Computed values

AlSbI6 (C2/m) | HSE06 hybrid DFT | calculated minimum direct band gap 2.68 eV | calculated energy gap including spin-orbit interaction 2.46 eV | calculated smallest direct gap including spin–orbit coupling (SOC) 2.51 eV
BaIr2O6 (P-31m) | GW (G₀W₀@HSE06) | calculated minimum direct band gap 1.63 eV | quasiparticle residue at the top of the valence band 0.74 | Z factor at the conduction band edge 0.74
CaBiSe2F (P4/nmm) | HSE06 hybrid DFT | calculated minimum direct band gap 1.00 eV | calculated energy gap including spin-orbit interaction 0.41 eV | calculated smallest direct gap including spin–orbit coupling (SOC) 0.41 eV
vanadyl arsenate (Pnma) | HSE06 hybrid DFT | calculated minimum direct band gap 3.58 eV | calculated energy gap including spin-orbit interaction 3.58 eV
Li2MnPoO6 (Pnn2) | HSE06 hybrid DFT | calculated minimum direct band gap 2.86 eV | calculated energy gap including spin-orbit interaction 2.77 eV
Li2TlMnCl6 (P-1) | HSE06 hybrid DFT | calculated minimum direct band gap 1.28 eV | calculated energy gap including spin-orbit interaction 1.12 eV
UTcS3 (Pnma) | HSE06 hybrid DFT | calculated minimum direct band gap 0.48 eV
Pb6(Te2O6)(TeO3)2Br4 (C2/m) | HSE06 hybrid DFT | calculated minimum direct band gap 3.61 eV | calculated energy gap including spin-orbit interaction 3.41 eV | calculated smallest direct gap including spin–orbit coupling (SOC) 3.42 eV
VO2(M2) (C2/m) | GW (G₀W₀@HSE06) | calculated minimum direct band gap 2.06 eV | calculated energy gap including spin-orbit interaction 1.75 eV | VBM splitting between the two spin channels 0.79 eV | absolute energy difference between the majority- and minority-spin CBMs 0.72 eV | quasiparticle residue at the top of the valence band 0.73 | Z factor at the conduction band edge 0.73; vs experiment: band gap = 0.6 eV (give or take 0.1, in a phase that strain holds, at an unstated temperature, by infrared spectroscopy and ellipsometry, on a twinned crystal)
YbAl2As2O7 (R32) | HSE06 hybrid DFT | calculated minimum direct band gap 2.28 eV | calculated energy gap including spin-orbit interaction 1.64 eV | calculated smallest direct gap including spin–orbit coupling (SOC) 1.64 eV
palladium phosphide sulfide (Pbcn) | HSE06 hybrid DFT | calculated minimum direct band gap 1.97 eV | calculated energy gap including spin-orbit interaction 1.80 eV; vs experiment: optical gap = 1.38 eV (single crystal, 298 K, optical transmission)
NaLi2CrCl6 (C2/c) | HSE06 hybrid DFT | calculated minimum direct band gap 3.85 eV
CuNbO3Cl (P-1) | HSE06 hybrid DFT | calculated minimum direct band gap 3.22 eV
Sr3Sb2Te2S4 (R-3m) | HSE06 hybrid DFT | calculated minimum direct band gap 1.27 eV | calculated energy gap including spin-orbit interaction 1.03 eV | calculated smallest direct gap including spin–orbit coupling (SOC) 1.03 eV
C13H10BF2N3 (Cc) | HSE06 hybrid DFT | calculated minimum direct band gap 2.38 eV | calculated energy gap including spin-orbit interaction 2.35 eV
LaYCr2O8 (I-4m2) | HSE06 hybrid DFT | calculated minimum direct band gap 2.20 eV
Cr2O2BrF (Pmm2) | HSE06 hybrid DFT | calculated minimum direct band gap 3.33 eV
TlCdSbCl6 (P312) | HSE06 hybrid DFT | calculated minimum direct band gap 3.90 eV | calculated energy gap including spin-orbit interaction 3.50 eV | calculated smallest direct gap including spin–orbit coupling (SOC) 3.75 eV
sodium tellurite (P21/c) | HSE06 hybrid DFT | calculated minimum direct band gap 4.47 eV | calculated energy gap including spin-orbit interaction 4.39 eV | calculated smallest direct gap including spin–orbit coupling (SOC) 4.44 eV
strontium zirconate (P4/mbm) | HSE06 hybrid DFT | calculated minimum direct band gap 5.06 eV | calculated energy gap including spin-orbit interaction 4.79 eV
Ca4NiO6 (R-3c) | GW (G₀W₀@r2SCAN) | calculated minimum direct band gap 3.21 eV | quasiparticle residue at the top of the valence band 0.70 | Z factor at the conduction band edge 0.70
C13H16BNO2 (C2/c) | HSE06 hybrid DFT | calculated minimum direct band gap 4.72 eV | calculated energy gap including spin-orbit interaction 4.69 eV
Sr3AcRhO6 (R-3c) | HSE06 hybrid DFT | calculated minimum direct band gap 3.67 eV | calculated energy gap including spin-orbit interaction 3.62 eV | calculated smallest direct gap including spin–orbit coupling (SOC) 3.67 eV
BaBe2MnCl8 (R-3) | HSE06 hybrid DFT | calculated minimum direct band gap 6.01 eV